Computed values

| formula | space group | case | measured | theory | remark | result |
|---|---|---|---|---|---|---|
| monoclinic Ta3Nb2VC6 | No. 12 | (010) facet, 4.7 Å thick | - | r2SCAN+SOC | doubtful: it includes the strain energy of another functional's geometry | surface energy σ 3.54 J/m² |
| tetragonal HfNbAg | No. 129 | (100) facet, 8.5 Å thick | - | PET-OMat-S (machine-learned potential) | - | surface energy σ 1.79 J/m² |
| Na2SO3 | P-3 | neutral Na-on-S antisite, 36-atom cell | - | DFT (PBEsol) | - | total spin moment ms of the cell 3 μ_B; maximum spin magnetic moment on a single atom 0.932 μ_B |
| tetragonal Pt3Au | No. 123 | - | - | PET-OMat-S (machine-learned potential) | - | cell volume per atom 16.1 A^3/atom |
| rhombohedral SrTi4O8 | No. 166 | Hf on the Ti site (site 1 of 2), 1 of 8 replaced | - | r2SCAN+rVV10 | - | density of states within about 0.4 eV of the Fermi energy 0.594 states/eV per atom |
| trigonal La3NiAl5 | No. 157 | Sn on the Al site (9-fold site), 1 of 15 replaced | - | DFT-LDA | - | density of states within about 0.4 eV of the Fermi energy 0.636 states/eV per atom |
| AlB2-type MgB2 | P6/mmm | Cu substituting for Mg, 6.25% Cu | - | HSE12 | - | density of states within about 0.4 eV of the Fermi energy 0.172 states/eV per atom |
| triclinic Nb2O5 | No. 2 | Sn on the Nb site, 1 of 8 replaced | - | DFT (PBEsol) | doubtful: it relaxed to a cell whose proportions differ from the given one's by over 8% | substitution energy 5.81 eV |
| InGa7P5As3 | Pm | neutral As-on-P antisite (site 3 of 5), 32-atom cell, from the pure elements | - | DFT (PBEsol) | - | ΔEf 0.16 eV |
| Sc4In2O | I4/mmm | - | - | r2SCAN+D3(BJ)-ATM | - | density of states within about 0.2 eV of the Fermi energy 0.466 states/eV per atom |
| tetragonal CaZn2Al2 | No. 129 | (110) facet, 4.1 Å thick | - | DFT (PBEsol) | - | vacuum work function 3.65 eV |
| ZrTiV2N4 | R-3m | B substituting for N (next to 3 Ti and 3 Zr), 12.5% B | - | DFT (r2SCAN) | - | a 3.054 Å; c 59.06 Å; mean distance between the dopant and its 6 nearest neighbours 2.257 Å; volume change per atom 2.764 % |
| hexagonal CsVI3 | No. 194 | (10-10) facet, 13.8 Å thick | - | mBEEF | not the ground state; doubtful: it includes the strain energy of another functional's geometry | surface energy σ 0.09 J/m² |
| tetragonal ScGeO | No. 129 | N on the O site, 1 of 8 replaced | - | DFT-LDA | doubtful | density of states within about 0.4 eV of the Fermi energy 0.204 states/eV per atom |
| rhombohedral Hf2InN | No. 160 | (11-20) facet, 9.6 Å thick | - | DFT (r2SCAN) | - | density of states within about 0.2 eV of the Fermi energy 0.477 states/eV per atom |
| monoclinic In2Ga4P5Sb | No. 8 | neutral Ga vacancy defect (site 2 of 4), 36 atoms/cell | - | DFT (PBEsol) | - | mean outward NN displacement Δr around the defect -0.159 Å; largest displacement magnitude among host-lattice atoms 0.256 Å |
| rhombohedral IrRh2Ni2Al5 | No. 160 | (11-20) facet, 8.3 Å thick | - | HSE12s | - | vacuum work function 5.00 eV |
| hexagonal perovskite Ba5Nb4O15 | - | - | band gap 3.59 eV (powder, UV-vis diffuse reflectance) | N12 | - | calculated widest gap in the density of states around EF 2.850 eV; calculated E_LUMO − E_HOMO 2.850 eV |
| tetragonal Au4Ag | No. 139 | neutral Ag on the Au site (next to 4 Ag and 8 Au), supercell of 25 atoms, under silver-rich conditions | - | r2SCAN+SOC | doubtful: it includes the strain energy of another functional's geometry | ΔEf -0.11 eV |
| hexagonal WO3 | No. 191 | Ag on the W site, doped with 16.7% silver | - | r2SCAN+rVV10 | doubtful: the moment doesn't fit the electron count, so bands are partly filled on this k-mesh | total spin moment ms of the cell 1.222 μ_B; maximum spin magnetic moment on a single atom 0.118 μ_B |
| LaZnIn | P63mc | Hg substituting for In, 1 in 8 | - | DFT (r2SCAN) | - | a 4.761 Å; c 7.872 Å; mean distance between the dopant and its 3 nearest neighbours 2.801 Å; volume change per atom -0.173 % |
| monoclinic H2V2O5 | No. 12 | (100) facet, 11.9 Å thick | - | DFT (PBEsol) | - | total magnetic moment per atom 0.22 Bohr magnetons per atom |
| hexagonal WC | P-6m2 | Mn substituting for W, 1 in 18 | - | optPBE-vdW | - | density of states within about 0.4 eV of the Fermi energy 0.159 states/eV per atom |
| orthorhombic Y6Rh5Ga | No. 71 | - | - | r2SCAN+rVV10 | - | ΔHf -0.82 eV atom⁻¹ |
| tetragonal Zr2CuAuIn2 | No. 115 | - | - | DFT (PBEsol) | doubtful: two programs disagree under PBEsol | real refractive index (193 nm) 1.401 |
| tetragonal LaScSn6 | No. 123 | - | - | hybrid DFT (HSE06) | - | density of states within about 0.4 eV of the Fermi energy 0.457 states/eV per atom |
| monoclinic La2Al2SiGeO10 | No. 5 | - | - | DFT (PBEsol) | - | ΔHf -3.02 eV atom⁻¹ |
| stannite Cu2ZnGeSe4 | I-42m | Al substituting for Ge, 1 in 4 | - | BEEF-vdW | doubtful: it includes the strain energy of another functional's geometry | substitution energy -1.50 eV |
| tetragonal Hf5RuRh4 | No. 123 | (110) facet, 9.3 Å thick | - | hybrid DFT (HSE06) | - | calculated band gap 0.00 eV |
| monoclinic Pd3Cu7 | No. 12 | (100) facet, 19.3 Å thick | - | DFT (PBEsol) | - | density of states within about 0.2 eV of the Fermi energy 0.325 states/eV per atom |
| tetragonal Ga5P4As | No. 119 | (100) facet, 7.8 Å thick | GaP0.8As0.2 (alloy, F-43m): smallest direct gap 2.44 eV (polycrystal, 1e+17 carriers per cm³, 300 K, electroreflectance) | vdW-DF3-opt2 | - | calculated smallest direct gap 1.414 eV |
| Cu2CdGeTe4 | I-42m | - | - | hybrid DFT (HSE06) | - | calculated E_LUMO − E_HOMO 0.754 eV |